Computed values

DFT-LDA predicts that Ag3In3Sn2 in P3m1 has an a-axis length of 3.206 Å and a lattice parameter c of 19.28 Å.
r²SCAN predicts that In3P2As in #25 has an a-axis length of 4.225 Å, a length of lattice vector b of 12.68 Å and a lattice parameter c of 5.966 Å.
GGA-PBE gives Ga2AlN3 in #8 an a-axis length of 11.73 Å, a length of lattice vector b of 3.188 Å, a lattice parameter c of 7.566 Å, a crystal density of 5.067 g/cm^3, an average distance from each atom to its closest neighbor of 1.931 Å and a lattice parameter β (conventional cell) of 105.1 deg.
rVV10 gives beta-PbO in #57 an a-axis length of 5.916 Å, a length of lattice vector b of 5.566 Å and a lattice parameter c of 4.851 Å. Measurements on it find a = 5.489, b = 5.891, c = 4.775 Å (diffraction, on the paper's own axes).
GGA-PBE predicts that the Ti_In defect (site 3 of 3) in ordered InAs0.2Sb0.8 in #119 (x_Ti = 10%) has an a-axis length of 4.607 Å, a lattice parameter c of 32.70 Å, an average bond length at the dopant site (4 nearest neighbors) of 2.719 Å and an atomic volume change ΔΩ/Ω0 of -1.167 %.
DFT-LDA predicts that the Cd_Al defect (site 1 of 4) in RhCo3Ni4Al8 in #123 (x_Cd = 6.25%) has an a-axis length of 2.827 Å, a lattice parameter c of 23.19 Å, an average bond length at the dopant site (14 nearest neighbors) of 2.704 Å and an atomic volume change ΔΩ/Ω0 of 1.568 %.
GGA-PBE predicts that Pt3NiS4 in #47 has an a-axis length of 3.436 Å, a length of lattice vector b of 6.049 Å, a lattice parameter c of 7.053 Å, a crystal density of 8.746 g/cm^3, an average distance from each atom to its closest neighbor of 2.287 Å and a shortest nearest-neighbor distance of 2.248 Å.
GGA-PBEsol predicts that W3Ni in #221 has an a-axis length of 3.860 Å, a crystal density of 17.62 g/cm^3, an average distance from each atom to its closest neighbor of 2.730 Å and a shortest nearest-neighbor distance of 2.730 Å.
GGA-PBE gives the Pb_Li defect (4-fold site) in ordered LiZn0.5Cd0.5P in #115 (x_Pb = 6.25%) an a-axis length of 4.258 Å, a lattice parameter c of 6.049 Å, an average bond length at the dopant site (4 nearest neighbors) of 2.753 Å and an atomic volume change ΔΩ/Ω0 of 4.512 %.
GGA-PBEsol gives the N_O defect (site 2 of 3) in Zr3GeO8 in #65 (1-in-16 replacement) an a-axis length of 6.704 Å, a length of lattice vector b of 6.772 Å, a lattice parameter c of 6.340 Å, an average bond length at the dopant site (3 nearest neighbors) of 2.109 Å and an atomic volume change ΔΩ/Ω0 of 0.966 %.
GGA-PBE gives the P_Ge defect (next to 4 Ge) in ordered Si0.5Ge2.5C in #111 (1-in-20 replacement) an a-axis length of 5.130 Å, a lattice parameter c of 5.214 Å, an average bond length at the dopant site (4 nearest neighbors) of 2.367 Å and an atomic volume change ΔΩ/Ω0 of -0.492 %.
rev-vdW-DF2 gives PbHgS2 in #160 an a-axis length of 4.087 Å and a lattice parameter c of 22.56 Å.
GGA-PBEsol predicts that MgV2O6 in #12 has an a-axis length of 9.873 Å, a length of lattice vector b of 3.458 Å, a lattice parameter c of 7.015 Å, a crystal density of 3.110 g/cm^3, an average distance from each atom to its closest neighbor of 1.735 Å and a lattice parameter β (conventional cell) of 97.87 deg. Experiment gives MgV2O6 (C2/m) a = 9.28, b = 3.501, c = 6.731 Å (powder, X-ray diffraction, on the paper's own axes).
GGA-PBEsol gives C substituting for N (site 1 of 6) in YAl3In2N6 in P3m1 (1 in 24) an a-axis length of 3.122 Å, a lattice parameter c of 15.30 Å, an average bond length at the dopant site (6 nearest neighbors) of 2.231 Å and an atomic volume change ΔΩ/Ω0 of 0.516 %.
r²SCAN predicts that CrZrO3 in #62 (remark: not the ground state) has an a-axis length of 5.331 Å, a length of lattice vector b of 9.178 Å and a lattice parameter c of 4.879 Å.
GGA-PBEsol gives ordered Zr0.5Ti0.5Si in #31 an a-axis length of 3.698 Å, a length of lattice vector b of 6.697 Å and a lattice parameter c of 5.139 Å.
GGA-PBE predicts that vacancy-ordered double perovskite Rb2SnCl6 has an a-axis length of 10.45 Å, a crystal density of 2.928 g/cm^3, an average distance from each atom to its closest neighbor of 2.745 Å and a mean shortest distance from Cl to any other atom of 2.473 Å. In the lab, it shows a = 10.137 Å (cubic, 293 K, X-ray diffraction).
GGA-PBEsol gives ordered Na0.5Li0.5TaO3 in #146 an a-axis length of 5.345 Å, a lattice parameter c of 13.74 Å, a crystal density of 7.150 g/cm^3, an average distance from each atom to its closest neighbor of 1.992 Å and an avg. distance from Ta to its 6 NNs of 1.988 Å.
GGA-PBE predicts that C substituting for N (next to 6 Ti) in HfTi3N4 in P4/mmm (12.5% C) has an a-axis length of 3.082 Å, a lattice parameter c of 8.695 Å, an average bond length at the dopant site (6 nearest neighbors) of 2.134 Å and an atomic volume change ΔΩ/Ω0 of 0.868 %.
GGA-PBEsol gives 6R-CaSi2 in #166 an a-axis length of 3.852 Å and a lattice parameter c of 29.86 Å. Experimentally, it has a = 3.88, c = 30.4 Å (C12).
GGA-PBEsol gives YCu in #221 an a-axis length of 3.424 Å, a crystal density of 6.304 g/cm^3, an average distance from each atom to its closest neighbor of 2.966 Å and a shortest nearest-neighbor distance of 2.966 Å. Measurements on it find a = 3.476 Å (CsCl type, 298 K).
r²SCAN predicts that LuInTa2O8 in #3 has an a-axis length of 4.930 Å, a length of lattice vector b of 5.765 Å and a lattice parameter c of 5.186 Å.
GGA-PBE predicts that α-quartz GeO2 has an a-axis length of 5.086 Å and a lattice parameter c of 5.787 Å. Measurements on GeO2 (P3221) find a = 4.987, c = 5.652 Å (alpha-quartz type, 300 K, diffraction).
rev-vdW-DF2 gives ordered W0.5Mo0.5STe in #156 an a-axis length of 3.346 Å and a lattice parameter c of 26.41 Å.
PBE+D3(BJ) gives ordered PtS1.5Te0.5 in #156 an a-axis length of 3.704 Å and a lattice parameter c of 9.397 Å.
GGA-PBEsol predicts that the F_O defect (next to 1 Zr) in ordered PbZr0.5Ti0.5O3 in #99 (1-in-18 replacement) has an a-axis length of 5.654 Å, a lattice parameter c of 4.297 Å, an average distance from the dopant site to its nearest neighbor of 2.124 Å and an atomic volume change ΔΩ/Ω0 of 1.466 %.
r²SCAN gives ordered Sc0.5Al0.5N in #164 an a-axis length of 3.027 Å and a lattice parameter c of 14.85 Å.
GGA-PBEsol gives AlF3 in #221 an a-axis length of 3.608 Å, a crystal density of 2.969 g/cm^3, an average distance from each atom to its closest neighbor of 1.804 Å and an avg. distance from Al to its 6 NNs of 1.804 Å. As measured, AlF3 (trigonal, R-3c) has a density of 3.1 g/cm³.
GGA-PBE gives HfZrSi2O8 in I-4 an a-axis length of 4.759 Å and a lattice parameter c of 10.57 Å.
GGA-PBEsol predicts that the Al_Zn defect (site 2 of 3) in ordered Mg0.25Zn0.75O in #6 (x_Al = 8.33%) has an a-axis length of 5.196 Å, a length of lattice vector b of 3.250 Å, a lattice parameter c of 5.615 Å, an average bond length at the dopant site (4 nearest neighbors) of 1.802 Å and an atomic volume change ΔΩ/Ω0 of -0.024 %.
r²SCAN predicts that InAl3C3 in #187 has an a-axis length of 3.405 Å and a lattice parameter c of 9.460 Å.
r²SCAN predicts that the Zr_Ti defect in NaTiO2 in #160 (1-in-7 replacement) has an a-axis length of 2.989 Å, a lattice parameter c of 16.92 Å, an average bond length at the dopant site (6 nearest neighbors) of 2.111 Å and an atomic volume change ΔΩ/Ω0 of 3.086 %.